{"compound": "NbV3C2", "space_group": "Imma", "method": "r2SCAN+rVV10", "calculated bandgap energy [eV]": 0.00}
{"compound": "ZnInAsSe", "space_group": "#160", "method": "DD-r2SCANH with spin-orbit coupling", "calculated bandgap energy [eV]": 1.06}
{"compound": "zinc zirconium fluoride (ZnZrF6)", "space_group": "#148", "method": "DFT-HSE06", "calculated bandgap energy [eV]": 8.51}
{"compound": "K2GeTe4", "space_group": "#14", "method": "r2SCAN+rVV10", "calculated bandgap energy [eV]": 1.27}
{"compound": "Na2GdCl5", "space_group": "Pnma", "method": "DFT-HSE06", "calculated bandgap energy [eV]": 5.79}
{"compound": "sodium tin selenide (Na2Sn2Se3)", "space_group": "#199", "method": "r2SCANh", "calculated bandgap energy [eV]": 1.62}
{"compound": "TaPt", "space_group": "P4/mmm", "method": "DFT-r2SCAN", "calculated bandgap energy [eV]": 0.00, "measured": "TaPt (phase not stated): band gap = 0 eV (a metal, no gap)"}
{"compound": "PKU-5 (Al4B6O15)", "method": "DFT-HSE06", "calculated bandgap energy [eV]": 7.75}
{"compound": "Ti6Rh7Al16 intermetallic", "space_group": "#225", "method": "DFT-r2SCAN", "calculated bandgap energy [eV]": 0.00}
{"compound": "magnesium cadmium zinc selenide (MgCd2ZnSe4)", "space_group": "#82", "method": "DFT-HSE06", "calculated bandgap energy [eV]": 2.18}
{"compound": "CaF2-type NiSi2", "method": "DFT (LDA)", "calculated bandgap energy [eV]": 0.00}
{"compound": "USbAs", "space_group": "#129", "method": "r2SCAN+rVV10", "calculated bandgap energy [eV]": 0.00}
{"compound": "ScAuGe", "space_group": "P63mc", "method": "r2SCAN+rVV10", "calculated bandgap energy [eV]": 0.00}
{"compound": "rubidium indium hydride (RbInH2)", "space_group": "#63", "method": "DFT-HSE06", "calculated bandgap energy [eV]": 1.53}
{"compound": "α-HC(NH2)2SnI3", "space_group": "Amm2", "method": "DFT-HSE06", "calculated bandgap energy [eV]": 0.80}
{"compound": "Zr8SbSi7O32", "space_group": "#82", "method": "PBE0", "calculated bandgap energy [eV]": 1.94}
{"compound": "Ba5Bi2O2", "space_group": "C2/m", "method": "DFT-HSE06", "calculated bandgap energy [eV]": 1.44}
{"compound": "CaIn2O4", "space_group": "Pnma", "method": "DFT-HSE06", "calculated bandgap energy [eV]": 3.58, "measured": "band gap = 3.2 eV (powder, approximate, RuO2-loaded photocatalyst)"}
{"compound": "gallium aluminum antimonide (Ga4AlSb5)", "space_group": "#160", "method": "DFT-HSE06", "calculated bandgap energy [eV]": 0.97, "measured": "Al0.2Ga0.8Sb (alloy, F-43m): band gap = 0.94 eV (300 K, cast ingot, p-type 8.6e17 to 2.8e18 cm-3, optical)"}
{"compound": "gallium aluminum phosphide (GaAl2P3)", "space_group": "#9", "method": "DD-r2SCANH with spin-orbit coupling", "calculated bandgap energy [eV]": 2.54}
{"compound": "PdCu2 intermetallic", "space_group": "#139", "method": "DFT-r2SCAN", "calculated bandgap energy [eV]": 0.00}
{"compound": "sodium samarium titanium oxide (NaSmTiO4)", "space_group": "#129", "method": "DFT-HSE06", "remark": "4f levels left out", "calculated bandgap energy [eV]": 4.28}
{"compound": "(SF6)(SeF6)11", "space_group": "#147", "method": "DFT-HSE06", "calculated bandgap energy [eV]": 6.32}
{"compound": "SiSe", "space_group": "#51", "method": "DD-r2SCANH with spin-orbit coupling", "calculated bandgap energy [eV]": 0.91}
{"compound": "Ti3Sb", "space_group": "Pm-3n", "method": "DFT-r2SCAN", "calculated bandgap energy [eV]": 0.00, "measured": "band gap = 0 eV (a metal, no gap)"}
{"compound": "LiIn(CN2)2", "space_group": "#60", "method": "DFT-HSE06", "calculated bandgap energy [eV]": 4.30}
{"compound": "iridarsenite (IrAs2)", "space_group": "P21/c", "method": "G0W0 with spin-orbit coupling", "calculated bandgap energy [eV]": 1.17, "measured": "optical gap = 1.0 eV (arsenopyrite type, powder, 298 K, approximate value, diffuse reflectance)"}
{"compound": "Ag16Sn7ReTe8S16", "space_group": "#42", "method": "DFT-HSE06", "calculated bandgap energy [eV]": 0.85}
{"compound": "LaNiB3O7", "space_group": "#67", "method": "r2SCAN+U", "calculated bandgap energy [eV]": 3.93}
{"compound": "Ca4SiN4", "space_group": "#14", "method": "DFT-HSE06", "calculated bandgap energy [eV]": 2.46}
{"compound": "PbCd16Zn7Se16S8", "space_group": "Pm", "method": "HSEsol", "calculated bandgap energy [eV]": 1.51}
{"compound": "Cu3Au5 intermetallic", "space_group": "#123", "method": "DFT-r2SCAN", "calculated bandgap energy [eV]": 0.00}